Crystal & Symmetry & System & Method & Remark & Result & measured \\
\hline
MnSn & P6/mmm, #191 & - & optB88-vdW+SOC & - & theoretical VBM–CBM gap 0.00 eV & - \\
Sr2Sc2O5 & C2/m, #12 & - & GGA-PBEsol & - & bulk modulus B 86 GPa & - \\
Ba2ScRuO6 & Fm-3m & - & rMS-RPBEl & not the ground state & max. atomic spin moment ms 1.949 μB & ordered moment = 2.04 μB (for Ru, 3 K, neutron powder diffraction) \\
MgHg4S5 & R3m & - & B1WC & - & theoretical smallest direct gap 0.743 eV & - \\
Cs2CdZn2O4 & C2/m & - & GGA-PBEsol & - & conduction-band effective mass 0.32 m₀ & - \\
PbSiS2Se2 & C2, #5 & - & GGA-PBEsol & - & bulk modulus B 15 GPa & - \\
Zn2Hg4Se5Te & P3m1, #156 & - & PET-OMAD-S (machine-learned potential) & - & frequency of the lowest Γ-point optical mode (negative values denote imaginary frequencies) 16.09 cm-1 & - \\
barium aluminum niobate (Ba2AlNbO6) & Fm-3m, #225 & - & r²SCAN & without LO-TO splitting & maximum zone-center phonon frequency (no LO-TO splitting) 761 cm-1 & - \\
Rh2AgZn3 & Cmmm & - & SevenNet-l3i5 (machine-learned potential) & - & cell volume per atom 14.5 A^3/atom & - \\
Ca3CuSn2 & P4/mmm, #123 & - & optB86b-vdW & - & theoretical VBM–CBM gap 0.00 eV & - \\
Sr2GaAl & R3m, #160 & - & optB88-vdW & doubtful: differences from other cells or methods may come from unequal k-meshes, smearings or other settings & frequency of the lowest Γ-point optical mode (negative values denote imaginary frequencies) 70.04 cm-1 & - \\
anatase titanium dioxide & - & - & HSEsol & - & theoretical smallest direct gap 3.818 eV & smallest direct gap = 3.98 eV (anatase, experiment quoted from earlier work) \\
InAl3N3As & Pm & at 16 GPa & PET-OMAD-S (machine-learned potential) & - & cell volume per atom 12.7 A^3/atom & - \\
Ti3S3Se2Te & P3m1, #156 & - & rVV10 & - & density 4.410 g cm⁻³; nearest-neighbor distance averaged over all atoms 2.529 Å; lattice constant a 3.543 Å; cell length c 18.20 Å; d_avg (Ti site to first-shell neighbours) 2.499 Å & - \\
GdCuOSe & P4/nmm & +1.5% uniaxial strain along [100] & AM05+U & - & net magnetic moment μ 1.75 μB/atom & - \\
Si2STeSe2 & Cm, #8 & - & DFT-LDA & doubtful: it relaxed to a cell whose proportions differ from the given one's by over 8% & conduction-band effective mass 0.50 m₀ & - \\
Ti4Pd & I4/mmm & - & r²SCAN & - & ρ × λ parallel to the c axis 15.11 10⁻¹⁶ Ω m² & - \\
Ba5Se4Te & I4/m, #87 & - & PET-OMat-S+D3(BJ) (machine-learned potential) & - & frequency of the lowest Γ-point optical mode (negative values denote imaginary frequencies) 51.03 cm-1; direction-averaged lattice contribution to the thermal conductivity at 300 K 4.059 W/m·K; in-plane (⊥ c) lattice thermal conductivity at 300 K 3.892 W/m·K; lattice thermal conductivity κL along c at 300 K 4.394 W/m·K; orientation-averaged phonon thermal conductivity at 300 K for isotopically pure material 4.106 W/m·K & - \\
TlPS2TeSe & P1 & - & PET-OMAD-S (machine-learned potential) & without LO-TO splitting & maximum zone-center phonon frequency (no LO-TO splitting) 508 cm-1 & - \\
Zn5S2SeTe2 & R3m, #160 & under uniaxial strain of +1% in the [1-100] direction & r²SCAN & - & cell volume per atom 23.8 A^3/atom & - \\
InSbTe4 & C2/m, #12 & - & r²SCAN-L & - & average DOS within approximately ±0.2 eV of the Fermi level 0.583 states/eV per atom & - \\
Al3NPAs & Imm2, #44 & under an applied pressure of 2.5 GPa & BLYP & - & cell volume per atom 18.0 A^3/atom & - \\
Y2PdAuAl4 & Amm2, #38 & - & GGA-PBEsol & - & electron-phonon resistivity at 300 K 24.4 μΩ·cm & - \\
Cd5S3Te2 & I-4m2 & - & r²SCAN & - & frequency of the lowest Γ-point optical mode (negative values denote imaginary frequencies) 28.20 cm-1 & - \\